Simulation summary

With HSE06@PBE, we obtain for zinc telluride (ε_biax = +1.5% in the (110) plane, all other strains zero) a calculated smallest valence-to-conduction band gap at the same k-point of 1.999 eV. In the lab, unstrained ZnTe (F-43m) shows a band gap of 2.26 eV (298 K).
With PBE, we obtain for MgCuP [Pnma, #62] a ΔHf of -0.45 eV per atom.
Calculations on RuH3 [R-3c] (at 12 GPa) with LDA yield a DOS near EF (about ±0.2 eV) of 0.218 states/eV per atom and a maximum spin magnetic moment on a single atom of 0.000 μ_B.
Calculations on NbMoN2 [P-6m2, #187] with SevenNet-0 (machine-learned potential) (remark: without LO-TO splitting) yield a highest optical phonon frequency at Γ of 480 cm-1.
With optB88-vdW, we obtain for PtPdCo2Si4 [Pm, #6] a density of states at the Fermi level of 0.218 states/eV per atom.
Calculations on Ge2Ga2Se5 [P-3m1, #164] with rev-vdW-DF2 yield a DOS near EF (about ±0.2 eV) of 0.189 states/eV per atom.
With PBEsol, we obtain for vacancy-ordered double perovskite rubidium hexabromostannate(IV) [Fm-3m, #225] (-1.5% isotropic strain within the (110) plane) (remark: without LO-TO splitting) a highest optical phonon frequency at Γ of 214 cm-1.
Calculations on WTiS3Te [P3m1] with PBE+D3(BJ) yield a ΔHf of -0.89 eV per atom.
Calculations on Fe2SSe [P-6m2, #187] (at 6 gigapascals) with r2SCAN+SOC yield a DOS near EF (about ±0.2 eV) of 0.822 states/eV per atom and an avg. Fermi velocity vF of 2.846 10⁵ m/s.
With r2SCAN, we obtain for AgNO2 [Imm2] a volume of 13.3 A^3/atom. Experimentally, AgNO2 (Imm2) has a volume of 14.10 Å³/atom (diffraction).
With SevenNet-l3i5 (machine-learned potential), we obtain for MgCdSSe [P3m1, #156] (-1.6% isotropic strain within the (10-10) plane) a strain energy of 2.945 meV/atom and a mean in-plane normal stress in the tension-positive convention of -1.111 GPa.
With rev-vdW-DF2, we obtain for CrSBr [Pmmn] (at 4 GPa) a wavenumber of the lowest-lying optical phonon at the Brillouin zone centre (negative if imaginary) of 81.54 cm-1.
With r2SCAN, we obtain for Sn4SeTe3 [P4/mmm] a volume of 31.1 A^3/atom.
With MACE-MPA-0 (machine-learned potential), we obtain for CSiO4 [C222_1, #20] a volume of 10.6 A^3/atom.
Calculations on GaAl2N3 [C222, #21] (at 2.5 gigapascals) with r2SCAN yield a directional harmonic mean hole mass ⟨1/mh*⟩⁻¹ of 0.640 m_e.
Calculations on Pb2FeNbO6 [P4/mmm, #123] (uniaxial strain ε = -1% along [001]) with PBE (remark: not the ground state) yield a unit-cell parameter a of 3.997 Å, a unit-cell edge length c of 8.121 Å, a volumetric mass density of 8.437 g/cm3, a mean nearest-neighbour distance of 2.129 Å, a shortest Fe–X distance (X in the first shell) of 1.998 Å and a longest Fe bond length in the first coordination shell of 2.078 Å. In experiments on unstrained PbNb0.5Fe0.5O3 (alloy, rhombohedral perovskite, R3m), the density is 8.47 g/cm³ (ceramic, 298 K, X-ray density, X-ray diffraction).